{"formula": "BaGeTe2", "sg": "R-3m", "xc": "DFT-PBEsol", "theoretical smallest direct gap [eV]": 1.590}
{"formula": "AlYSc3N5", "sg": "I4mm", "xc": "hybrid DFT (HSE06)", "theoretical smallest direct gap [eV]": 1.122}
{"formula": "K4IClBr2", "sg": "I-4", "xc": "hybrid DFT (HSE06)", "theoretical smallest direct gap [eV]": 4.911}
{"formula": "Al2S2Se", "sg": "Imm2", "case": "in the unit cell of Ga2S2Se", "xc": "PBEsol+D3", "theoretical smallest direct gap [eV]": 1.168}
{"formula": "WO3 (tungstic oxide)", "sg": "Im-3", "observed": "WO3 (P21/c): smallest direct gap 3.5 eV (direct optical gap, photoelectrochemical)", "xc": "hybrid DFT (HSE06)", "remark": "doubtful", "theoretical smallest direct gap [eV]": 1.744}
{"formula": "InCd2KSe4", "sg": "I-42m", "xc": "hybrid DFT (HSE06)", "remark": "doubtful: it relaxed to a cell whose proportions differ from the given one's by over 8%", "theoretical smallest direct gap [eV]": 1.663, "hole mass (harmonic mean over directions) [m_e]": 0.511, "shear modulus (Hill average) [GPa]": 8.50, "Young's modulus (Hill average) [GPa]": 23.62, "Poisson's ratio (Hill average)": 0.389, "longitudinal speed of sound in a polycrystal [km/s]": 3.206}
{"formula": "vacancy-ordered double perovskite cesium hexabromozirconate", "observed": "Cs2ZrBr6 (Fm-3m): optical gap 3.76 eV (nanostructure, UV-visible absorption onset)", "xc": "TM", "theoretical smallest direct gap [eV]": 2.842}
{"formula": "Bi2Mg2NaCs", "sg": "P4mm", "xc": "hybrid DFT (HSE06)", "theoretical smallest direct gap [eV]": 0.771}
{"formula": "GeH3Cl (germyl chloride)", "sg": "Cmc2_1", "case": "at a pressure of 3 GPa", "xc": "GW (G0W0@HSE06)", "theoretical smallest direct gap [eV]": 7.716}
{"formula": "Pb4S3Te", "sg": "C2/m", "xc": "evGW0@r2SCAN", "theoretical smallest direct gap [eV]": 0.894}
{"formula": "PNO2Br6", "sg": "C2/m", "xc": "r2SCAN+D3(BJ)", "theoretical smallest direct gap [eV]": 0.640}
{"formula": "ZnIn3AsSe4", "sg": "P1", "xc": "hybrid DFT (HSE06)", "theoretical smallest direct gap [eV]": 1.674}